Simulation summary

Mg$_{2}$Sc$_{2}$MoWO$_{8}$ in C2/m, monoclinic by SevenNet-0 (machine-learned potential) (remark: not the ground state; doubtful: it relaxed to a cell whose proportions differ from the given one's by over 8%) → volume 12.4 Å3/atom
BIn$_{3}$N$_{3}$P in Amm2, orthorhombic by AM05 → formation energy -0.10 eV per atom
RbNaS in P-6m2 by DFT (PBEsol) → electron effective mass m* 0.27 mₑ
AlSCl in R3m, rhombohedral by vdW-DF3-opt1 → volume 22.8 Å3/atom
CuTi2Sb2P in Cm by HSE06 hybrid DFT → N(E) within ~0.4 eV of E$_{F}$ 0.414 states/eV per atom, energy of mixing ΔE$_{mix}$ (reference states: CuTi$_{2}$Sb$_{3}$ and CuTi$_{2}$P$_{3}$, both in space group P$\bar{4}$m2) 93.56 meV/atom
Zn$_{5}$OSe$_{4}$ in I$\bar{4}$m2, tetragonal by optB86b-vdW (remark: doubtful: it includes the strain energy of another functional's geometry) → formation energy -0.78 eV per atom
WMoSn in I4/mmm, at 4.5 GPa by AM05 → N(E) within ~0.2 eV of E$_{F}$ 0.309 states/eV per atom
ScAsO$_{4}$ in P2/c, monoclinic by r2SCAN meta-GGA → lowest optical-branch frequency at the BZ center (negative for an imaginary mode) 164.4 cm-1, average high-frequency dielectric constant 4.351, polarization-averaged long-wavelength refractive index 2.086
GeSn$_{2}$S$_{6}$ in R$\bar{3}$, rhombohedral by GW (G0W0 from r2SCAN) → theoretical bandgap 2.28 eV
FrPtF$_{6}$ in R$\bar{3}$m, rhombohedral, -1% biaxial strain in the (0001) plane by SCAN → N(E) within ~0.2 eV of E$_{F}$ 1.593 states/eV per atom
KCuI2 in I-42d by DFT-LDA → theoretical E$_{g}$ (direct) 1.298 eV
Ti$_{3}$CuAl$_{2}$ in P3m1, trigonal by PET-OMAD-S (machine-learned potential) → elastic stiffness c44 40.13 GPa, ν (Hill average) 0.352
La$_{6}$Tl$_{3}$In in Pmm2, orthorhombic by DFT (PBEsol) → bulk modulus 45 GPa
Cu$_{3}$Sn in P6$_{3}$/mmc, hexagonal, +1.5% biaxial strain in the (11-20) plane by LDA+SOC (remark: doubtful) → N(E) within ~0.2 eV of E$_{F}$ 0.283 states/eV per atom
CdGa$_{2}$S$_{4}$ in P$\bar{4}$2m, tetragonal by N12 (remark: without LO-TO splitting) → ω$_{max}$(Γ) 347 cm-1; vs experiment: CdGa2S4 (I-4): highest zone-centre phonon 363 cm⁻¹ (single crystal, room-temperature Raman)
CaCu$_{2}$C$_{2}$ in Fddd, orthorhombic by DFT-LDA → N(E) within ~0.2 eV of E$_{F}$ 0.516 states/eV per atom